Crystal, Symmetry, measured, Method, Volume [Å³/atom]
BiTeI, P3m1, -, r²SCAN+D3, 39
niobium pentafluoride, C2/m, volume 14.72 Å³/atom (diffraction), r2SCAN, 14